Calculations on Zr₂O₃S (space group No. 25) with GGA-PBE yield a mean atomic volume of 16.9 Å³ per atom. With RPBE, we obtain for hcp Li (space group P63/mmc) a mean atomic volume of 20.9 Å³ per atom. In the lab, Li (P63/mmc) shows a volume of 21.34 Å³/atom (78 K, diffraction). Calculations on Ag₂HCl (space group No. 166) with GGA-PBE yield a mean atomic volume of 15.7 Å³ per atom. Calculations on In2GaSb3 (space group Imm2) with AM05 yield a mean atomic volume of 32.8 Å³ per atom. Calculations on Ga₃Co₂Ir (space group No. 123) (under 3 GPa pressure) with PET-OMat-S (machine-learned potential) yield a mean atomic volume of 12.6 Å³ per atom. Calculations on ordered Hf₀.₅Ti₀.₅NbSi₂ (space group No. 6) (-0.75% biaxial strain parallel to (100)) with PET-OMAD-S (machine-learned potential) yield a mean atomic volume of 15.2 Å³ per atom. With r2SCAN meta-GGA, we obtain for ordered Sn₀.₅Ge₀.₂₅Si₀.₂₅ (space group No. 11) a mean atomic volume of 27.9 Å³ per atom. Calculations on ordered Hf₀.₅Ti₀.₅O₂ (space group No. 119) with DFT-LDA yield a mean atomic volume of 12.3 Å³ per atom. Calculations on Co6Pd (space group C2/m) (-1% biaxial strain in the (100) plane) with GGA-PBEsol yield a mean atomic volume of 11.0 Å³ per atom. Calculations on ordered Cd₀.₅Zn₀.₅S₀.₅Se₀.₅ (space group No. 156) with Stillinger-Weber (force field) yield a mean atomic volume of 23.8 Å³ per atom. With DFT-LDA, we obtain for AlB₃N₄ (space group No. 115) (-3% biaxial strain parallel to (110)) a mean atomic volume of 6.5 Å³ per atom. With GFN1-xTB (tight binding), we obtain for SnGe₃Si₈ (space group No. 156) (under uniaxial strain of +1% in the [0001] direction) a mean atomic volume of 23.4 Å³ per atom. Calculations on Sr2TiZrO6 (space group P4/mmm) with GGA-PBE yield a mean atomic volume of 13.4 Å³ per atom. With PBE+D3(BJ), we obtain for B1 SrSe a mean atomic volume of 29.9 Å³ per atom. Measurements on SrSe (Fm-3m) find a volume of 30.23 Å³/atom (diffraction). With MACE-MPA-0 (machine-learned potential), we obtain for SnAl₂SrO₆ (space group No. 121) a mean atomic volume of 10.7 Å³ per atom. With GGA-PBEsol, we obtain for Al₃NPAs (space group No. 156) a mean atomic volume of 17.5 Å³ per atom. With rigid-ion Morse (force field), we obtain for Al₂NiO₄ spinel (under uniaxial strain of +1.5% in the [110] direction) a mean atomic volume of 9.4 Å³ per atom. Calculations on MoZr₃N₄ (space group No. 65) (under 6 GPa pressure) with r2SCAN meta-GGA yield a mean atomic volume of 11.3 Å³ per atom. Calculations on B₂Se₃ (space group No. 167) with rev-vdW-DF2 yield a mean atomic volume of 21.1 Å³ per atom. Calculations on Cu2CdZnO4 (space group Pm) with SevenNet-l3i5 (machine-learned potential) yield a mean atomic volume of 13.1 Å³ per atom. Calculations on ZnO (space group No. 194) with PBEsol+D3(BJ) yield a mean atomic volume of 13.1 Å³ per atom. As measured, ZnO (P63mc) has a volume of 11.90 Å³/atom (293 K, diffraction). With PET-OMAD-S (machine-learned potential), we obtain for ordered In₀.₂₅Ga₀.₆₂₅Al₀.₁₂₅P (space group No. 156) (under uniaxial strain of +3% in the [11̄00] direction) a mean atomic volume of 21.8 Å³ per atom. Calculations on Nb₂TaZrN₄ (space group No. 25) with GGA-PBEsol yield a mean atomic volume of 10.7 Å³ per atom. With MACE-MPA-0 (machine-learned potential), we obtain for TiRuO₄ (space group No. 65) a mean atomic volume of 10.9 Å³ per atom.